Formula & Space group & System & experimental value & Method & Volume [Å³ per atom] \\
\hline
rhombohedral Hf1 O6 Si1 Zn2 & R3, rhombohedral & - & - & vdW-DF & 10.8 \\
trigonal Bi1 Sb5 Te6 & P3m1, trigonal & biaxially strained by +0.8% in the (0001) plane & - & PBE+D3(BJ) & 31.7 \\
monoclinic ordered Sn$_{0.75}$Ge$_{0.25}$ & C2/c, monoclinic & biaxially strained by -2.4% in the (001) plane & - & MACE-MPA-0 (machine-learned potential) & 25.6 \\
orthorhombic Ge2 O8 Si1 Zr1 & Cmm2, orthorhombic & - & - & SevenNet-l3i5+D3(BJ) (machine-learned potential) & 10.0 \\
beta-quartz GeO$_{2}$ & - & - & GeO2 (P42/mnm): volume = 9.21 Å³/atom (diffraction) & GGA-PBE & 16.8 \\
rhombohedral Cr2 Cu1 Ga1 Se6 & R3, rhombohedral & uniaxially strained by +0.5% along [0001] & - & MACE-MPA-0 (machine-learned potential) & 21.0 \\
monoclinic Ge1 Ni3 Pt1 Si3 & Pm, monoclinic & 6 GPa & - & GGA-PBE & 13.0 \\
hcp Mn & P63/mmc & - & Mn (I-43m): volume = 12.21 Å³/atom (298 K, diffraction) & r²SCAN & 10.4 \\
rhombohedral ordered Ge$_{0.2}$Sn$_{0.8}$ & R-3m, rhombohedral & - & - & SevenNet-l3i5 (machine-learned potential) & 33.3 \\
AlGa2N3 & P3m1 & - & - & DFT-LDA & 10.9 \\
trigonal ordered Al$_{0.5}$Ga$_{0.5}$Bi & P3m1, trigonal & - & - & PET-OMat-S (machine-learned potential) & 33.8 \\
orthorhombic Al2 O6 Pb1 Zr1 & Imm2, orthorhombic & - & - & GGA-PBEsol & 10.5 \\
trigonal Br1 Hg2 Sb1 & P3m1, trigonal & - & - & PBEsol+D3(BJ) & 28.9 \\
B2 LiMg & Pm-3m & at 3 GPa & - & revPBE & 18.9 \\
tetragonal Ru1 Ti1 & P4/nmm, tetragonal & - & Ru1 Ti1 (Pm-3m): volume = 14.47 Å³/atom (diffraction) & GGA-PBE & 15.2 \\
rhombohedral ordered Cd$_{0.2}$Zn$_{0.8}$S & R3m, rhombohedral & biaxially strained by +2.4% in the (0001) plane & - & PET-OMAD-S (machine-learned potential) & 20.9 \\